Calculated properties

CoNb₃Sb (P2₁/m, no. 11) by r2SCAN → mass per unit volume 8.564 g/cc, mean nearest-neighbor separation 2.526 Å, lattice parameter along the a axis 7.141 Å, lattice parameter b 3.667 Å, c lattice constant 7.423 Å, lattice parameter β (conventional cell) 113.6 degrees
Zn₂La₄O (I4/mmm, no. 139) by GAM → density of states within about 0.2 eV of the Fermi energy 0.843 states/eV per atom
GdP(110) (Fm3̄m, no. 225), film 10.0 angstroms in thickness by PET-OMat-S (machine-learned potential) → surface energy per unit area 1.31 J/m²
AlCuPt₂(100) (I4/mmm, no. 139), film 6.0 angstroms in thickness by r2SCAN → electron work function 4.98 eV
ThPo2Br2 (C2/m) by HSE06 → density of states within about 0.2 eV of the Fermi energy 0.169 states/eV per atom
AuLaN (P4/nmm, no. 129) by PET-OMat-S (machine-learned potential) → V/N 18.6 Å3/atom
Ag2AuGaF6 (C2/m) by PBEsol → theoretical widest band gap in the vicinity of the Fermi level 1.230 eV, theoretical energy separation between the highest filled and lowest empty states 1.230 eV
Rb₃BAs₂(110) (C2/c, no. 15), film 19.5 angstroms in thickness by PBEsol+D3 → ionization potential 2.34 eV
Ge₂As₂Te₅ (P3̄m1, no. 164), iridium replacing germanium, 1 out of 8 by HSE06 (remark: doubtful: a missing or small moment may come from starting with too little spin, or none) → theoretical energy separation between the highest filled and lowest empty states 0.000 eV, net μ_spin per cell 0.000 μ_B, max. atomic spin moment ms 0.000 μ_B
Si (P4₃2₁2, no. 96) by GFN1-xTB (tight binding) → V/N 20.2 Å3/atom; vs experiment: Si (Fd-3m): volume 20.02 Å³/atom (diffraction)
Ca6ZnAl (I4/mmm), (100) surface, 7.9 Å film by HSEsol (remark: doubtful) → density of states within about 0.2 eV of the Fermi energy 0.786 states/eV per atom
Al₃GaN₂P₂(112̄0) (P3m1, no. 156), film 5.2 angstroms in thickness by HSE06 → theoretical Eg 2.21 eV